DFT results

Q: What does DFT-PBE give for a sheet of HfSnSe3S?
A: The WF is 6.06 eV.

Q: What does DFT (r2SCAN) give for the (110) face of ordered Cs0.25Rb0.75 (space group Fm-3m) (4.0 Å thick)?
A: The WF is 2.17 eV.

Q: What does DFT (r2SCAN) give for the (100) face of Co2ZrSi2 (space group I4/mmm) (5.6 Å thick)?
A: The WF is 4.49 eV.

Task: estimate the DFT-PBEsol result for the (11-20) face of PtCoOSe (space group R3m) (9.2 Å thick).
Answer: WF 5.15 eV

Task: estimate the DFT-PBE result for the (010) face of Sc2Nb2AuAg (space group Cm) (9.1 Å thick).
Answer: WF 3.61 eV

Task: estimate the DFT-PBE result for a Br-for-S substitution in a sheet of HfS2 (hafnium disulfide) (1-in-24 replacement) (remark: doubtful).
Answer: WF 5.11 eV

Q: What does DFT-PBE give for the (10-10) face of LiAuSn (space group P63/mmc) (16.4 Å thick)?
A: The WF is 4.57 eV.

Q: What does WC give for the (001) face of orthorhombic iridium monosilicide (12.5 Å thick)?
A: The WF is 4.83 eV.
In the lab, IrSi (Pnma) shows a work function of 5.08 eV (photoemission in UHV).

Task: estimate the WC result for the (010) face of PdAuSn8 (space group C222) (17.6 Å thick).
Answer: WF 4.11 eV

Task: estimate the DFT-PBE result for the (110) face of MnCoCuAl (space group P4mm) (8.3 Å thick) (remark: not the ground state).
Answer: WF 4.58 eV

Task: estimate the DFT-PBE result for the (001) face of rocksalt lutetium bismuthide (12.4 Å thick).
Answer: WF 4.04 eV

Task: estimate the r2SCAN+SOC result for the (100) face of ordered W0.5Mo0.5 (space group C2/m) (13.3 Å thick).
Answer: WF 4.69 eV

Q: What does DFT-PBE give for the (100) face of Ni3Pd (space group Pmmn) (6.3 Å thick)?
A: The WF is 5.08 eV.

Task: estimate the DFT-PBE result for a P-for-S substitution in a sheet of ordered GeS0.5Se0.5 (-1.2% in-plane biaxial strain, 12.5% P doping).
Answer: WF 4.77 eV

Task: estimate the DFT (r2SCAN) result for the (11-20) face of Sn3CGe2 (space group P3m1) (6.1 Å thick).
Answer: WF 4.57 eV

Q: What does revPBE give for the (001) face of alpha-Sr2VO4 (6.4 Å thick)?
A: The WF is 1.22 eV.